{"formula": "BeSnF₄", "sg": "Pmn2₁", "xc": "PBEsol", "volume per atom [Å^3/atom]": 14}
{"formula": "HgZnCr2O8", "sg": "C2/m", "xc": "r2SCAN", "volume per atom [Å^3/atom]": 13}
{"formula": "MoF3", "sg": "R-3c", "xc": "r2SCAN", "volume per atom [Å^3/atom]": 14, "experiment": "volume = 14.10 Å³/atom (diffraction)"}
{"formula": "Zr₂Pd₂GaBi", "sg": "I4̄2d", "xc": "r2SCAN", "volume per atom [Å^3/atom]": 21}